Simulation summary

Task: estimate the HISS result for monoclinic Ag2CdSnS2Se2 [No. 5].
Answer: calculated bandgap 1.5 eV

Task: estimate the optB88-vdW result for orthorhombic HfNi4Ga [No. 65].
Answer: calculated bandgap 0.0 eV

Task: estimate the hybrid DFT (HSE06) result for orthorhombic TiNb4 [No. 69].
Answer: calculated bandgap 0.0 eV

Task: estimate the PBEsol+DMFT result for rhombohedral Ta2CrMn3 [No. 166].
Answer: calculated bandgap 0.0 eV

Task: estimate the hybrid DFT (HSE06) result for beta-magnesium silver antimonide (+0.75% isotropic strain within the (100) plane).
Answer: calculated bandgap 0.0 eV
Experiment gives unstrained MgAgSb (I-4c2) a band gap of 0.16 eV (estimate from experiment).

Task: estimate the HSEsol result for trigonal TaV2W3C3 [No. 156] (fixed TaNb2W3C3 cell).
Answer: calculated bandgap 0.0 eV

Q: What does hybrid DFT (HSE06) give for orthorhombic Nb4Mo3Pt [No. 47] (+3% isotropic strain within the (001) plane)?
A: The calculated bandgap is 0.0 eV.

Task: estimate the DFT-PBEsol result for cubic KBa2O6I [No. 225].
Answer: calculated bandgap 3.1 eV

Q: What does DFT-PBEsol give for rhombohedral Na3HgF6 [No. 146] (at a pressure of 4 GPa) (remark: doubtful: a missing or small moment may come from starting with too little spin, or none)?
A: The calculated bandgap is 0.0 eV.

Q: What does MN15-L give for monoclinic AgAuS [No. 11] (-1% isotropic strain within the (100) plane)?
A: The calculated bandgap is 0.4 eV.

Q: What does hybrid DFT (HSE06) give for Rb2PbBrI3 [Immm]?
A: The calculated bandgap is 2.4 eV.

Q: What does hybrid DFT (HSE06) give for LiNbO3-type MgTiO3 [R3c]?
A: The calculated bandgap is 5.0 eV.
As measured, MgTiO3 (geikielite, R-3) has a band gap of 3.7 eV.